DFT results

| compound | symmetry | case | theory | calculated minimum direct band gap [eV] | experiment |
|---|---|---|---|---|---|
| Al2Ga2P3Cl3 | - | (100)-oriented slab, about 10 Å thick (on the ordered crystal's own axes), with Sb for the outermost P | DFT-PBEsol | 1.380 | - |
| AgPS3 | C2/m | - | HSE06@PBE | 2.761 | - |
| ScAlN2 | P3m1 | (11-20) surface, 10.0 Å film | DFT-HSE06 | 3.266 | - |
| AlScMgO4 | #160 | - | DFT-HSE06 | 5.915 | - |
| AlGa2P2As (100) surface | #119 | 5.9 Å film | DFT-PBEsol | 0.651 | - |
| tetragonal germanium disulfide (110) surface | #122 | 13.8 Å film | PBEsol+D3(BJ) | 1.995 | - |
| CaBaF4 | #166 | - | HSE06@PBE | 8.605 | - |
| SnTiS4 (110) surface | #74 | 5.0 Å film | DFT (LDA) | 0.674 | - |
| ScGaO3 | R3c | - | DFT-HSE06 | 5.736 | - |
| ZrTiO4 | I-4m2 | (100) surface, 7.8 Å film | DFT-HSE06 | 4.846 | bulk ZrTiO4 (alloy, Pbcn): band gap 3.65 eV (diffuse reflectance at room temperature) |
| gallium antimonide (110) surface | - | 13.2 Å film | PW91 | 0.584 | bulk GaSb (ZnS type, F-43m): band gap 0.7 eV (298 K) |
| stishovite (silica) | #136 | (110) surface plane, 5.9 Å film | HSE06@PBE | 6.115 | bulk SiO2 (P42/mnm): optical gap 8.75 eV (single crystal, 290 K, optical absorption threshold) |